Computed values

formula & symmetry & system & expt. & functional & volume per atom [Å^3/atom] \\
\hline
rhenium iridium copper nitride (ReIrCu$_2$N$_6$) & #148 & at p = 4 GPa & - & DFT (PBEsol) & 10 \\
europium iridium germanide (EuIr$_6$Ge$_4$) & #187 & - & - & PBE+U & 16 \\
indium gallium aluminum antimonide (InGaAlSb$_3$) & #8 & initial structure: Cm (No. 8), variant 2 & - & MACE-MPA-0+D3(BJ) (machine-learned potential) & 31 \\
strontium aluminum lead oxide (SrAl$_2$PbO$_6$) & #44 & at p = 3 GPa & - & DFT (PBE) & 11 \\
rhombohedral GaLaO$_3$ & - & (0001) plane strained biaxially by -1.2% & unstrained GaLaO3 (R-3c): volume 11.91 Å³/atom (diffraction) & DFT (r2SCAN) & 12 \\
intermetallic CdPd & #221 & - & CdPd (P4/mmm): volume 16.64 Å³/atom (diffraction) & DFT (r2SCAN) & 17 \\
magnesium zinc oxide (Mg$_3$Zn$_5$O$_8$) & #44 & (010) plane strained biaxially by -0.75% & - & CHGNet 0.3.0+D3(BJ) (machine-learned potential) & 12 \\
Cd3STe2 & Cm & at 1 GPa & - & Stillinger-Weber (force field) & 30 \\
intermetallic Li$_3$Ag$_3$Sn$_2$ & #25 & (001) plane strained biaxially by -4.5% & - & DFT (PBE) & 18 \\
barium palladium oxide (Ba$_4$PdO$_6$) & #167 & - & - & LAK & 18 \\
RhTaO4 & I41md & - & - & DFT (r2SCAN) & 11 \\
BiSbSeTe$_2$ & #160 & (0001) plane strained biaxially by -0.75% & - & PET-OMAD-S+D3(BJ) (machine-learned potential) & 29 \\